With B3LYP, we obtain for Br$_2$CsISn (space group P4/mmm) (-1% [110] uniaxial strain) a calculated band gap of 1.5 eV. Experimentally, unstrained Br2CsISn (alloy, Pm-3m) has a band gap of 1.62 eV (diffuse reflectance).
With PET-OMat-S (machine-learned potential), we obtain for Al$_2$InP$_3$ (space group P3m1) (+1.2% shear deformation between [0001] and [1$\bar{1}$00]) an energy relative to the unstrained cell of 0.317 meV/atom and a shear stress of 0.398 GPa.
With SCAN, we obtain for WSSe (space group P-6m2) (-1% biaxial strain in the (0001) plane) (remark: doubtful) a mean electron effective mass of 0.44 electron masses.
Calculations on antiperovskite Ca3NBi (space group Pm-3m) with GLLB-SC yield a hole mass (harmonic mean over directions) of 0.189 m_e.
With DFT (PBEsol), we obtain for Co$_4$RuSi$_{10}$ (space group C2/m) (external pressure of 8 GPa) a density of states within about 0.4 eV of the Fermi level of 0.296 states/eV per atom.
Calculations on B$_3$Mn$_4$O$_{10}$Sc (space group Cm) with r2SCAN meta-GGA yield a largest spin moment on one atom of 4.570 μB.
With PBE+D3, we obtain for K$_2$SnTe$_3$ (space group Cmce) ((010) in-plane biaxial strain of -2.25%, no out-of-plane cell relaxation) an energy relative to the unstrained cell of 5.051 meV/atom and a mean in-plane stress, positive in tension of -1.055 GPa.
With HSE03, we obtain for Ba$_3$Cd$_2$Sb$_4$ (space group C2/m) (+2% [010] uniaxial strain) (remark: doubtful: the step to a band edge, which was taken from another method's bands, may not hold here) a calculated band gap of 0.0 eV.